formula & space group & system & theory & remark & ω_max(Γ) [1/cm] & observed \\
\hline
Ta2Mo3 & R-3m, No. 166 & - & EAM (force field) & without LO-TO splitting & 237 & - \\
CdO & Fm-3m, No. 225 & - & GGA-PBEsol & without LO-TO splitting & 259 & highest zone-centre phonon = 262 cm⁻¹ (rocksalt, infrared measurements) \\
TiO & P63/mmc, No. 194 & - & GGA-PBEsol & without LO-TO splitting & 498 & - \\
NiGa2 & P-3m1, No. 164 & cell parameters taken from NiAl2 & GGA-PBEsol & without LO-TO splitting & 248 & - \\
ordered TiPtGe0.5Si0.5 & P-4m2, No. 115 & shear strain of +2.25% between the [001] and [110] directions & GGA-PBEsol & without LO-TO splitting & 341 & - \\
AlBN2 & R3m, No. 160 & uniaxially strained by -1% along [0001] & GGA-PBEsol & without LO-TO splitting & 1041 & - \\
TiNbSi & P3m1, No. 156 & - & GGA-PBEsol & without LO-TO splitting & 402 & - \\
antifluorite Na2Se & - & ε_biax = +0.5% in the (111) plane & GGA-PBEsol & without LO-TO splitting & 176 & - \\
double perovskite Cs2AgAsBr6 & - & - & GGA-PBEsol & without LO-TO splitting & 172 & - \\
GaB2N2P & P3m1 & - & PET-OMat-S (machine-learned potential) & without LO-TO splitting & 1079 & - \\
NiAgCu2 & I4/mmm, No. 139 & - & EAM (force field) & without LO-TO splitting & 237 & - \\
Mo2Al3 & I4/mmm, No. 139 & - & PET-OMat-S (machine-learned potential) & without LO-TO splitting & 369 & - \\
4H-Ge & - & - & PET-OMAD-S (machine-learned potential) & without LO-TO splitting & 284 & Ge (diamond, Fd-3m): highest zone-centre phonon = 300.7 cm⁻¹ (single crystal, 298 K, Raman scattering) \\
L10 AuCu & P4/mmm, No. 123 & - & MACE-MPA-0 (machine-learned potential) & without LO-TO splitting & 186 & - \\
α-quartz BeF2 & P3121, No. 152 & - & PET-OMAD-S (machine-learned potential) & without LO-TO splitting & 858 & - \\
L21 HfAu2In & - & - & GGA-PBEsol & without LO-TO splitting & 129 & - \\
SnGe4C & I-4m2, No. 119 & - & PET-OMAD-S (machine-learned potential) & without LO-TO splitting & 491 & - \\
Ta2MoN3 & P-6m2, No. 187 & - & GGA-PBEsol & without LO-TO splitting & 601 & - \\
B2 RuAl & - & at 2.5 GPa & r2SCAN meta-GGA & without LO-TO splitting & 330 & - \\
RbN3 & R-3m, No. 166 & - & SevenNet-l3i5+D3(BJ) (machine-learned potential) & without LO-TO splitting & 2187 & RbN3 (I4/mcm): highest zone-centre phonon = 2008 cm⁻¹ (infrared) \\
B2 KCl & - & - & GGA-PBEsol & without LO-TO splitting & 114 & KCl (Fm-3m): highest zone-centre phonon = 145.4 cm⁻¹ \\
ordered Cd0.5Hg0.5S0.5Se0.5 & P3m1, No. 156 & - & GGA-PBE & without LO-TO splitting & 240 & - \\
TiWTaAl & F-43m, No. 216 & cell parameters taken from TiWMoAl & GGA-PBEsol & without LO-TO splitting & 344 & - \\
PbTe & P-6m2, No. 187 & - & GGA-PBEsol & without LO-TO splitting & 87 & PbTe (Fm-3m): highest zone-centre phonon = 31.7 cm⁻¹ (a transverse optical mode, at 300 K) \\
rock-salt TiC & Fm-3m & -0.8% biaxial strain in the (110) plane & MEAM (force field) & without LO-TO splitting & 704 & - \\
hexagonal diamond Si & P63/mmc, No. 194 & - & RPBE & without LO-TO splitting & 494 & highest zone-centre phonon = 516 cm⁻¹ (4-layer polytype, powder, Raman at room temperature) \\
CsCl-type LiAg & Pm-3m, No. 221 & - & PBE+D3 & without LO-TO splitting & 348 & - \\
AgCd & Pm-3m, No. 221 & at 1.5 GPa & GGA-PBE & without LO-TO splitting & 145 & - \\
cubic ZnS & - & - & PET-OMAD-S (machine-learned potential) & without LO-TO splitting & 278 & highest zone-centre phonon = 277 cm⁻¹ (Raman scattering at room temperature) \\
hcp Y & - & ε_biax = +1% in the (0001) plane & MEAM (force field) & without LO-TO splitting & 137 & - \\
CsCl-type CsBr & Pm-3m & - & PET-OMAD-S (machine-learned potential) & without LO-TO splitting & 67 & highest zone-centre phonon = 76.39 cm⁻¹ (measured phonon dispersion) \\
LaCuSb2 & P4/nmm, No. 129 & - & GGA-PBEsol & without LO-TO splitting & 179 & - \\